Calculated properties

1. CaSi$_{2}$ (space group No. 212), constrained to the SrSi$_{2}$ lattice: HSE06 hybrid DFT computed E$_{g}$ 0.00 eV [measured: unstrained CaSi2 (3-layer polytype, R-3m): band gap 0 eV (metallic, no gap)]
2. LiZnAuSn (space group No. 216), constrained to the LiScAuSn lattice: DFT-LDA computed E$_{g}$ 0.00 eV
3. GeAs$_{2}$STe$_{3}$ (space group No. 44), constrained to the GeSb$_{2}$STe$_{3}$ lattice: GGA-PBE computed E$_{g}$ 0.00 eV
4. Na$_{3}$ScF$_{6}$ (space group No. 225): GGA-PBEsol computed E$_{g}$ 5.66 eV
5. ordered ZnS$_{0.5}$Se$_{0.5}$ (space group No. 24): HSE06@PBE computed E$_{g}$ 2.79 eV
6. HfSnSi2O8 (space group Pm), on the lattice of SnGeSi2O8: GGA-PBE computed E$_{g}$ 2.53 eV
7. RbGeBr$_{2}$I (space group No. 123): HSE06 hybrid DFT computed E$_{g}$ 0.78 eV
8. Mg3SeTe2 (space group P3m1): HSE06 hybrid DFT computed E$_{g}$ 2.65 eV
9. PbCuPF (space group P4/mmm): LDA (VWN) computed E$_{g}$ 0.00 eV
10. ordered Zr$_{0.5}$Ti$_{0.5}$Te$_{2}$, ultrathin sheet, isotropic in-plane strain of +1.2%: GGA-PBE computed E$_{g}$ 0.00 eV
11. AuSn$_{8}$Sb (space group No. 21), ε$_{biax}$ = -1.6% in the (001) plane: r2SCAN meta-GGA computed E$_{g}$ 0.00 eV
12. WNbS$_{4}$ (space group No. 12), at a pressure of 3 GPa: HSE03 computed E$_{g}$ 0.00 eV
13. ordered Al$_{0.25}$Ga$_{0.75}$Sb (space group No. 8): HSE06@PBE computed E$_{g}$ 0.79 eV
14. ordered Hf$_{0.25}$Ti$_{0.75}$O$_{2}$ (space group No. 65): HSE06 hybrid DFT computed E$_{g}$ 3.46 eV
15. KF (space group No. 225), ε$_{biax}$ = +2.4% in the (111) plane: PBE+D3(BJ) computed E$_{g}$ 6.03 eV [measured: unstrained KF (rocksalt, Fm-3m): band gap 10.9 eV (80 K, direct, Γ15(3/2)-Γ1 interband threshold, optical absorption)]
16. OsPAs (space group Pmn21), at 6 GPa: GGA-PBEsol computed E$_{g}$ 0.76 eV
17. cubic diamond (C): DFT-LDA computed E$_{g}$ 4.12 eV [measured: band gap 5.47 eV (diamond II)]
18. LaBiAl$_{2}$O$_{6}$ (space group No. 125): GGA-PBE computed E$_{g}$ 2.88 eV
19. FeCoB$_{2}$ (space group No. 38), [001], [100] shear strain component = +4.5%: revPBE computed E$_{g}$ 0.00 eV
20. AuCuSn$_{2}$ (space group No. 187): DFT-LDA computed E$_{g}$ 0.00 eV
21. cubic SrZrO$_{3}$ (space group No. 221): GGA-PBEsol computed E$_{g}$ 3.28 eV
22. cubic SrF$_{2}$: GW (G0W0@PBE) computed E$_{g}$ 10.25 eV
23. InGa$_{3}$Al$_{2}$N$_{6}$ (space group No. 8), (001) plane strained biaxially by +2%, remaining dimensions unchanged: HSE06@PBE computed E$_{g}$ 2.67 eV
24. HfTi$_{5}$C$_{3}$N$_{3}$ (space group No. 8), ε$_{biax}$ = +3.6% in the (100) plane: vdW-DF-cx computed E$_{g}$ 0.00 eV
25. Mg3SnS2Te2 (space group P4/mmm): r2SCAN meta-GGA computed E$_{g}$ 0.00 eV
26. Pb$_{3}$SnSeTe$_{3}$ (space group No. 123), uniaxial strain ε = +1% along [110]: GGA-PBE computed E$_{g}$ 0.00 eV
27. hcp Sc (space group P63/mmc), +2.25% biaxial strain in the (10-10) plane, other dimensions held: rVV10 computed E$_{g}$ 0.00 eV [measured: unstrained Sc (P63/mmc): band gap 0 eV (a metal, no gap)]
28. Sc2TaNbO8 (space group P2), -1.5% uniaxial strain along [001]: r2SCAN meta-GGA computed E$_{g}$ 4.19 eV
29. HfMoN$_{2}$ (space group No. 187), ε$_{biax}$ = -1% in the (0001) plane: r2SCAN meta-GGA computed E$_{g}$ 0.00 eV
30. InGaSSe (space group No. 187), ε$_{biax}$ = -0.75% in the (0001) plane: HSE06@PBE computed E$_{g}$ 1.45 eV
31. MgSe (space group No. 186): PBE0@PBE computed E$_{g}$ 4.13 eV [measured: MgSe (zinc blende, F-43m): band gap 4.05 eV (300 K)]
32. NbSbBr (space group No. 156), ε$_{biax}$ = -0.5% in the (0001) plane: vdW-DF-cx computed E$_{g}$ 0.00 eV